Simulation summary

Calculations on ordered AlP<sub>0.25</sub>Sb<sub>0.75</sub> (space group P-4m2) (+4.5% shear, axes [001] and [110]) with DFT-PBE yield a calculated electronic band gap of 0.69 eV.
With DFT-r2SCAN, we obtain for Li<sub>2</sub>TaNbO<sub>6</sub> (space group R3) (remark: doubtful) a conduction-band effective mass of 1.31 m_e.
Calculations on LaYO<sub>3</sub> (space group P3m1) with DFT-PBEsol yield a min. optical phonon freq. at Γ (imag. as negative) of 119.6 cm^-1, a ⟨ε<sub>∞</sub>⟩ of 4.712, a n<sub>avg</sub> (long-wavelength limit, mean over directions) of 2.171 and a Δn (n<sub>e</sub> − n<sub>o</sub>) of -0.039.
Calculations on Na<sub>2</sub>H<sub>2</sub>PCl (space group Pm) with PBE+D3(BJ) yield a heat of formation of -0.65 eV atom⁻¹.
Calculations on Ti<sub>2</sub>MoAlC<sub>2</sub> (space group P6<sub>3</sub>mc) (-1% biaxial strain parallel to (11-20)) with DFT-r2SCAN yield an atomic volume of 12.2 Å³ per atom.
Calculations on MnTiO<sub>3</sub>-I (lattice parameters set to ZnTiO<sub>3</sub> values) with WC yield a conduction-band effective mass of 1.86 m_e.
With DFT-r2SCAN, we obtain for SnGa4Se7 (space group Pc) (-0.5% uniaxial strain along [001]) (remark: doubtful) a reciprocal of the direction-averaged inverse hole effective mass of 1.721 m_e.
Measurements on WSi2 (I4/mmm) find a highest zone-centre phonon of 450 cm⁻¹ (film, Raman scattering). With MACE-MPA-0 (machine-learned potential), we obtain for tetragonal WSi<sub>2</sub> (space group I4/mmm) (remark: without LO-TO splitting) a top zone-centre optical mode of 407 cm^-1.
Calculations on SnSi<sub>5</sub>Ge<sub>6</sub> (space group P3m1) (-1.5% biaxial strain parallel to (0001)) with DFT-PBEsol yield an energy difference ΔE with respect to the unstrained lattice of 4.889 meV/atom and an avg. in-plane stress (+ = tension) of -2.435 GPa.
With MACE-MPA-0 (machine-learned potential), we obtain for Na2MnF6 (space group Fm-3m) a K<sub>0</sub> of 23 GPa.
With PET-MAD-S 1.6 (machine-learned potential), we obtain for CaAlGaSe<sub>4</sub> (space group I-4) an atomic volume of 26.9 Å³ per atom.
With DFT-PBEsol, we obtain for AuGaSeTe (space group R3m) (+1% biaxial strain parallel to (0001)) a calculated electronic band gap of 0.00 eV.